[r2SCAN+rVV10] potassium protactinium phosphide (KPaP₂) (R-3m): hole mass (in the ab plane) = 1.4 m_e, hole mass (along c) = 40 m_e
[r²SCAN] intermetallic SrLaAuSn (F-43m): shear modulus = 24.9 GPa, Young's modulus = 64.1 GPa, Poisson ratio = 0.29, density = 7.53 g/cm³, hydrostatic bulk modulus = 50.6 GPa, universal anisotropy index = 0.08
[r2SCAN+U] Rb₂TlVOF₅ (I4mm): energy above hull = 29 meV/atom, density = 4.84 g/cm³, formation energy with spin-orbit coupling = -2.761 eV/atom
[r²SCAN] silver fluoride (AgF) (P6₃/mcm): volume = 15.9 Å³ per atom; vs measured: AgF (Fm-3m): volume = 14.89 Å³/atom (diffraction)
[r2SCAN+rVV10] cesium terbium telluride (CsTbTe₂) (P6₃/mmc): electron density of states mass = 1.2 m_e, effective density of conduction states at 300 K = 3.2e+19 per cm³, distance to the next conduction band = 0.19 eV, hole mass = 0.64 m_e, hole density of states mass = 2.4 m_e, effective density of valence states at 300 K = 9.4e+19 per cm³
[r²SCAN] K2CAsPO7 (P21/m): distance to the next valence band = 0.00 eV
[r2SCAN+rVV10] sodium americium selenide (Na₂AmSe₃) (C2/m): nearest neighbours (Am–Se) = 2.83 Å, nearest neighbours (Na–Se) = 2.91 Å
[r²SCAN] erbium copper silicide (ErCuSi) (P6₃/mmc): electrons per atom (filled shells, Er 5d) = 2.2, band centre from the Fermi level (filled shells, Er 5d) = -2.92 eV, electrons per atom (filled shells, Cu 3d) = 9.7, band centre from the Fermi level (filled shells, Cu 3d) = -3.72 eV, electrons per atom (filled shells, Si 3p) = 3.4, band centre from the Fermi level (filled shells, Si 3p) = -2.78 eV
[r²SCAN] intermetallic PdGaSn₃ (C2/m): calculated band gap with spin-orbit coupling = 0.00 eV
[r²SCAN] MgTaTeO₆ (P-31c): quadrupole coupling size (O) = 5.37 MHz, highest NQR line (O) = 1.54 MHz
[HSE] thallium manganese chromium telluride (Tl₃Mn₂CrTe₆) (C2/m): calculated band gap = 0.00 eV
[r2SCAN+rVV10] RbRu(NH₃)₆(ClO₄)₂Cl₂ (R-3): distance to the next valence band of its spin = 0.00 eV, distance to the valence top of the other spin = 0.46 eV
[r2SCAN+SOC] Cd(BF₄)Br (C2/m): r2SCAN gap with the coupling = 3.82 eV
[r2SCAN+rVV10 shifted to the HSE06 gap] rubidium bismuth scandium selenide (Rb₃Bi₂ScSe₆) (C2/m): refractive index at long wavelengths = 2.78, electronic permittivity = 7.72, refractive index at 589 nm = 3.21, birefringence at long wavelengths = 0.341, birefringence at 589 nm = 0.619, onset of direct absorption at 1 per μm = 2.73 eV
[r²SCAN] CaPd8Zn4 (I4/mmm): plasma frequency = 4.60 eV, rms Fermi velocity = 6.41 ×10⁵ m/s, resistivity times mean free path = 15.6 ×10⁻¹⁶ Ω m², lowest plasma frequency = 4.57 eV, highest plasma frequency = 4.65 eV, resistivity times mean free path along best axis = 14.2 ×10⁻¹⁶ Ω m²
[r²SCAN] iron tantalum sulfide (Fe₃Ta₂S₈) (Pbam): plasma frequency = 1.27 eV, rms Fermi velocity = 2.93 ×10⁵ m/s, resistivity times mean free path = 94.4 ×10⁻¹⁶ Ω m², lowest plasma frequency = 0.30 eV, highest plasma frequency = 2.15 eV, resistivity times mean free path along best axis = 34.4 ×10⁻¹⁶ Ω m²
[r²SCAN] zirconium niobium germanide (Zr₂NbGe) (P4/mmm): states at the Fermi level = 0.83 per eV per atom
[r2SCAN+rVV10] CsNaHg2I6 (R-3): field gradient Vzz (Cs) = -6.45 ×10²¹ V/m², field gradient's asymmetry (Cs) = 0.00, quadrupole coupling size (Cs) = 0.535 MHz, highest NQR line (Cs) = 0.115 MHz, field gradient Vzz (Na) = 0.023 ×10²¹ V/m², field gradient's asymmetry (Na) = 0.00
[r²SCAN] strontium beryllium fluoride (SrBe₂F₆) (C2/c): energy above hull = 55 meV/atom, cohesive energy = 5.36 eV/atom, density = 3.55 g/cm³
[r2SCAN+rVV10] AgBr4Cl (P-1): electron mass (along c) = 0.19 m_e, electron mass (at 12° from the normal to the bc plane) = 10 m_e, electron mass (at 18° from b) = 40 m_e
[r²SCAN] intermetallic Ti₂CuZn₈ (C2/m): volume = 14.3 Å³ per atom
[r²SCAN] yttrium niobium oxide (YNb₂O₆) (C2/m): states at the Fermi level = 0.17 per eV per atom
[r²SCAN] barium magnesium silicide (Ba₂Mg₆Si₃) (P-62m): states at the Fermi level = 0.39 per eV per atom
[r2SCAN+U] bismuth nickel chromium oxide (Bi₂NiCrO₆) (P2₁/c): states at the Fermi level = 0.21 per eV per atom